First-principles data

We ran GGA-PBEsol on MgTi3N4 (Pm-3m, cubic) and found that its ΔEf is -1.7 eV/atom.
When Cu6GeAs (Fm-3m, cubic) is calculated with r²SCAN, the volume is 13 Å3/atom.
We ran r2SCAN+rVV10 on PbFCl-type calcium hydride bromide and found that its volume is 19 Å3/atom. In experiments on it, the volume is 19.62 Å³/atom (diffraction).
When In3Ta2O6 (C2/m, monoclinic) is calculated with r2SCAN+rVV10, for the best-conducting or the mean polarisation, the lowest plasmon energy ħω_p (highest-conductivity or averaged polarization) is 3.68 eV.